{"formula": "CaCN2", "sg": "R-3m", "case": "at 2 GPa", "xc": "r2SCAN meta-GGA", "electron effective mass [m_e]": 0.59}
{"formula": "cubic boron nitride", "case": "+2% biaxial strain in the (001) plane", "xc": "DFT (PBEsol)", "electron effective mass [m_e]": 0.39}
{"formula": "3C-SiC", "sg": "F-43m", "case": "+1% uniaxial strain along [110]", "xc": "DFT (PBEsol)", "electron effective mass [m_e]": 0.29, "measured": "unstrained SiC (3C, F-43m): electron mass = 0.32 m_e (conductivity)"}
{"formula": "gallium arsenide (GaAs)", "case": "+1.5% shear strain between [110] and [001]", "xc": "PBE+D3(BJ)", "electron effective mass [m_e]": 0.02, "measured": "unstrained GaAs (cubic (Td), F-43m): electron mass = 0.066 m_e (single crystal)"}
{"formula": "zinc oxide (ZnO)", "case": "+2.4% biaxial strain in the (0001) plane", "xc": "DFT-LDA", "electron effective mass [m_e]": 0.15, "measured": "unstrained ZnO (P63mc): electron mass = 0.24 mₑ"}
{"formula": "LiNbO2", "sg": "P63/mmc", "xc": "DFT (PBEsol)", "remark": "doubtful", "electron effective mass [m_e]": 1.69}
{"formula": "2H-SnS2", "sg": "P-3m1", "case": "-1.5% biaxial strain in the (0001) plane, other dimensions held", "xc": "r2SCAN+D3(BJ)", "electron effective mass [m_e]": 0.41}
{"formula": "Al3P2As", "sg": "I-4m2", "xc": "DFT (PBEsol)", "remark": "doubtful", "electron effective mass [m_e]": 0.32}
{"formula": "MgCdSe2", "sg": "P3m1", "xc": "mBJ", "electron effective mass [m_e]": 0.22}
{"formula": "zinc silicon nitride (ZnSiN2)", "sg": "R-3m", "xc": "DFT (PBEsol)", "electron effective mass [m_e]": 0.43}